formula & symmetry & system & method & volume [Å³/atom] & lab value \\
\hline
InMoO4F & C2/m & at 6 GPa & LDA & 13.3 & - \\
BaCu$_2$GeSe$_4$ & I222 & - & GGA-PBEsol & 24.8 & - \\
InGa$_2$P$_2$Sb & Cm & - & vdW-DF-C09 & 25.0 & - \\
LiTiPdAl & F$\bar{4}$3m & - & WC & 14.2 & - \\
GaSbO$_4$ (gallium antimonate) & P2/c & - & HSE & 10.5 & - \\
ScPt$_2$Zn & I4/mmm & - & r²SCAN & 15.6 & - \\
Sr$_2$Bi$_2$O$_7$ & Imma & -1.6% uniaxial strain along [001] & r²SCAN & 15.0 & - \\
CaLaRu$_2$Sn$_2$ & P4mm & +4.5% biaxial strain in the (001) plane & GGA-PBEsol & 25.3 & - \\
LaPtZn & P-6m2 & - & OFR2 & 21.9 & - \\
A15 Ti3Ir & Pm-3n & +1.2% biaxial strain in the (001) plane & r²SCAN & 15.6 & unstrained Ti3Ir (Pm-3n): volume 15.64 Å³/atom (diffraction) \\
2H-YCuO$_2$ & P6$_3$/mmc & - & GGA-PBEsol & 15.0 & - \\
CaCN$_2$ (calcium carbodiimide) & R$\bar{3}$m & - & r²SCAN & 14.6 & volume 14.54 Å³/atom (diffraction) \\
La2Ge2Se & R-3m & at 4 GPa & mBEEF & 24.5 & - \\
Ba2TlNbO6 & I4/m & - & GGA-PBEsol & 14.7 & - \\
Au2HgGeS2Te2 & C2 & - & HSE & 29.7 & - \\
Z phase (TaCrN) & - & -0.5% biaxial strain in the (100) plane & HISS & 10.7 & - \\